Simulation summary

cubic ordered Mg₀.₇₅Hg₀.₂₅Se in P4̄3m, biaxially strained by +2.4% in the (111) plane, cell otherwise fixed / TASK / calculated band gap: 2.38 eV
tetragonal ZrWAg in P4/nmm / HISS+SOC / calculated band gap: 0.00 eV
orthorhombic Si₂CN₄ in Aea2, under biaxial strain of +0.5% in the (001) plane / HSE06 / calculated band gap: 5.79 eV
zinc-blende indium nitride, -2.4% strain applied along the [111] axis / r²SCAN+D4 / calculated band gap: 0.00 eV [measured: unstrained InN (zincblende, F-43m): band gap 0.61 eV (direct)]
L12 AuPd₃ / r²SCAN+rVV10 / calculated band gap: 0.00 eV
tetragonal Al₃AsSb₂ in I4̄m2, +3% strain applied along the [001] axis / r2SCAN / calculated band gap: 1.25 eV
rhombohedral Zr₃Ge₃N₈ in R3̄m / r²SCANh / calculated band gap: 2.24 eV
hexagonal CsSnCO₃F in P6̄m2 / HSE06 / calculated band gap: 3.67 eV
rhombohedral antimony telluride in R3̄m / r²SCAN0+SOC / calculated band gap: 0.51 eV [measured: band gap 0.28 eV]
tetragonal zirconium monotelluride in P4/nmm / HSE12 / calculated band gap: 0.00 eV
orthorhombic ordered Na₂AuP₀.₅As₀.₅ in Amm2 / evGW0@r²SCAN / calculated band gap: 0.66 eV
thortveitite (scandium disilicate), under biaxial strain of -1.2% in the (001) plane / PBEsol / calculated band gap: 4.46 eV
Mo2Ga2C in P63/mmc / r²SCAN+rVV10+SOC / calculated band gap: 0.00 eV [measured: band gap 0 eV (metallic, no gap)]
orthorhombic cyanogen in Pbca, 3 GPa / RS-DDH / calculated band gap: 7.31 eV
Cs4Cu4Te3Se in Cm / DD-r²SCANH / calculated band gap: 3.34 eV
vanadium dioxide(R) / rev-vdW-DF2 / calculated band gap: 0.00 eV [measured: VO2 (monoclinic): band gap 0.6 eV (semiconducting phase, approximate value)]
tetragonal CoRu₃Pd₄Si₄ in I4̄2m / PBEsol+DMFT / calculated band gap: 0.00 eV
Ta4CN in P-3m1 / HSE06 / calculated band gap: 0.00 eV
monoclinic RhPtCu₂Te₈ in C2/m / HSE06 / calculated band gap: 0.00 eV
trigonal TlBiCl₆ in P312, using the InBiCl₆ cell parameters / mBJ / calculated band gap: 2.87 eV
tetragonal AuSbO₄ in I4̄ / mBEEF / calculated band gap: 2.07 eV
Sc2In2AlN5 in R3m / optB88-vdW / calculated band gap: 1.78 eV
orthorhombic lanthanum yttrium oxide, under biaxial strain of -1.2% in the (001) plane / DD-r²SCANH / calculated band gap: 7.29 eV
tetragonal MnFeSe₂ in P4̄m2 / LDA+SOC / calculated band gap: 0.00 eV